TaAsCl [P6$_3$mc, #186] / PBE+D3(BJ) / density: 8.246 g/cm³ / mean distance to the nearest neighbour: 2.583 Å
PdPt$_2$Ni [Pmmm, #47] / PBE / net moment: 0.43 μB/atom
AlN [P-6m2] / PBEsol / volume: 8.8 Å³/atom; vs experiment: AlN (P63mc): volume = 10.43 Å³/atom (diffraction)
NaCsGeBr$_6$ [F-43m, #216] / PBEsol (remark: doubtful: the gap is so narrow that the bands may be inverted) / hole mass (harmonic mean over directions): 1.355 m_e
TaWC2 [Pmm2], +2% biaxial strain in the (001) plane, other dimensions held / r²SCAN / density of states within about 0.2 eV of the Fermi level: 0.626 states/eV per atom / mean Fermi velocity: 3.651 10⁵ m/s / energy relative to the unstrained cell: 22.72 meV/atom / mean in-plane stress, positive in tension: 16.04 GPa
LaLuO$_3$ (lanthanum lutetium oxide) [P2$_1$/m, #11] / HSE06@PBE / theoretical band gap: 5.89 eV; vs experiment: LaLuO3 (Pnma): optical gap = 5.6 eV (at an unstated temperature, on a single crystal)
Mn$_3$IrAl$_3$Sn [P-6m2, #187], -2.4% (0001) biaxial strain / LDA (remark: doubtful) / density of states within about 0.2 eV of the Fermi level: 0.787 states/eV per atom / spin polarisation near the Fermi level: 36.52 %
Co$_2$PBr [P-6m2, #187], -1.5% (0001) biaxial strain / PBEsol / mean Fermi velocity: 2.163 10⁵ m/s / energy relative to the unstrained cell: 4.793 meV/atom / mean in-plane stress, positive in tension: -3.634 GPa
Ir$_3$Co$_7$ [P3m1, #156] / PBEsol / net moment: 1.13 μB/atom
BiAlAsSb [R3m, #160] / MACE-MPA-0 (machine-learned potential) / volume: 25.9 Å³/atom
SnBrI, free-standing 2D crystal, lattice fixed to that of PbBrI / PBE+D3(BJ) (remark: doubtful) / ionization energy: 6.13 eV
NaLi2F3 [P2/m] / r²SCAN (remark: doubtful: it includes the strain energy of another functional's geometry) / energy of formation: -3.01 eV/atom
Sn3GeO8 [P2/m] / HSE06@PBE / theoretical smallest direct gap: 2.299 eV
K$_2$TaBiO$_6$ [P4/mmm, #123], pressurized to 4 GPa / PBEsol (remark: doubtful) / density of states within about 0.2 eV of the Fermi level: 0.109 states/eV per atom
LaY$_2$AlO$_6$ [Pmn2$_1$, #31] / HSE06 / theoretical band gap: 5.23 eV
CdSiSe$_2$ [P-6m2, #187], [0001] axis strained by -3%, remaining dimensions unchanged / PBEsol / theoretical band gap: 0.00 eV